r²SCAN+rVV10 gives cubic AuGaLi$_2$ (space group F$\bar{4}$3m, #216) a V/N of 14 Å³ per atom. When it is measured, the volume is 14.81 Å³/atom (diffraction). PET-OMat-S (machine-learned potential) predicts that rhombohedral Si$_2$TaTi (space group R$\bar{3}$m, #166) has a V/N of 17 Å³ per atom. LDA predicts that AgGaSSe (space group P-6m2) has a V/N of 23 Å³ per atom. PET-OMat-S (machine-learned potential) gives trigonal C$_2$HfSiV$_2$ (space group P3m1, #156) ((0001) in-plane biaxial strain of -1.2%) a V/N of 12 Å³ per atom. PBEsol predicts that Sr2HfTiO6 (space group P4/mmm) (+3% biaxial strain in the (001) plane) has a V/N of 13 Å³ per atom. MACE-MPA-0 (machine-learned potential) predicts that hexagonal AsCo$_6$P$_3$Sc (space group P$\bar{6}$m2, #187) has a V/N of 12 Å³ per atom. MACE-MPA-0+D3(BJ) (machine-learned potential) gives orthorhombic GeHfO$_8$Si$_2$ (space group Pmmm, #47) a V/N of 9 Å³ per atom. PET-OMat-S (machine-learned potential) predicts that AuCu3-type In$_3$Sc (space group Pm$\bar{3}$m, #221) has a V/N of 24 Å³ per atom. When it is measured, the volume is 22.18 Å³/atom (diffraction). PET-OMat-S+D3(BJ) (machine-learned potential) predicts that cubic Ge$_3$N$_4$ (space group I$\bar{4}$3d, #220) has a V/N of 11 Å³ per atom. PBE+D3(BJ) predicts that InTe (space group C2/m) has a V/N of 31 Å³ per atom. In experiments on InTe (Fm-3m), the volume is 29.22 Å³/atom (diffraction). PBEsol gives CaMgAsI (space group Pmm2) a V/N of 36 Å³ per atom. r²SCAN+D3(BJ) gives trigonal S$_3$Se$_3$Sn$_2$Ti (space group P3m1, #156) ((0001) in-plane biaxial strain of -2.4%) a V/N of 22 Å³ per atom. PBEsol gives tetragonal AlLa$_3$O$_9$Ti$_2$ (space group P4/mmm, #123) ((100) in-plane biaxial strain of +1%) a V/N of 12 Å³ per atom. PBE gives 19H-CSi ((10$\bar{1}$0) in-plane biaxial strain of +1%) a V/N of 11 Å³ per atom. Experimentally, unstrained CSi (P3m1) has a volume of 10.34 Å³/atom (diffraction). PBEsol predicts that hexagonal CaGe$_2$ (space group P6$_3$mc, #186) has a V/N of 23 Å³ per atom. r2SCAN predicts that hexagonal BaPt$_5$ (space group P6/mmm, #191) ((0001) in-plane biaxial strain of -0.5%) has a V/N of 19 Å³ per atom. LDA predicts that NaCs3H4 (space group Pmmm) has a V/N of 25 Å³ per atom. PBE gives trigonal CuGaSSe (space group P3m1, #156) ((11$\bar{2}$0) in-plane biaxial strain of +1%) a V/N of 22 Å³ per atom. PBEsol predicts that trigonal BaMg$_2$P$_2$ (space group P$\bar{3}$m1, #164) ((0001) in-plane biaxial strain of +2.25%) has a V/N of 25 Å³ per atom. PBE+D3(BJ) gives tetragonal ordered Cd$_{0.5}$Hg$_{0.5}$Cl$_2$ (space group P$\bar{4}$m2, #115) a V/N of 26 Å³ per atom. PET-OMat-S (machine-learned potential) gives monoclinic CdMnS$_2$ (space group C2/m, #12) ((001) in-plane biaxial strain of +2%) a V/N of 20 Å³ per atom. PET-OMat-S+D3(BJ) (machine-learned potential) predicts that β-N$_4$Sn$_3$ ((11$\bar{2}$0) in-plane biaxial strain of +1%) has a V/N of 17 Å³ per atom. PBE predicts that B2 TiZn (relaxed from Pmma) has a V/N of 16 Å³ per atom. PBEsol gives Al4P3As (space group R-3m) a V/N of 17 Å³ per atom. PBE gives orthorhombic Ge$_2$MnNi$_2$ (space group Cmcm, #63) (remark: doubtful) a V/N of 14 Å³ per atom. PBE predicts that tetragonal BiCa$_2$NbO$_6$ (space group P4/mmm, #123) has a V/N of 15 Å³ per atom. r2SCAN gives rhombohedral Al$_4$C$_5$HfZr (space group R3m, #160) ((0001) in-plane biaxial strain of -1.5%) a V/N of 12 Å³ per atom. PBEsol predicts that MnNiP (space group P-62m) (+1.6% biaxial strain in the (10-10) plane) has a V/N of 11 Å³ per atom. PBEsol predicts that tetragonal CaMg$_2$ (space group I4/mmm, #139) has a V/N of 27 Å³ per atom. As measured, CaMg2 (P63/mmc) has a volume of 28.62 Å³/atom (diffraction). PBEsol predicts that tetragonal HgMg$_2$O$_4$Zn (space group P4/mmm, #123) has a V/N of 11 Å³ per atom. SevenNet-0 (machine-learned potential) gives rock salt INa a V/N of 35 Å³ per atom. In experiments on it, the volume is 33.90 Å³/atom (diffraction). PBE predicts that tetragonal CuO (space group P4$_2$/mmc, #131) has a V/N of 11 Å³ per atom. Experimentally, CuO (C2/c) has a volume of 10.13 Å³/atom (diffraction).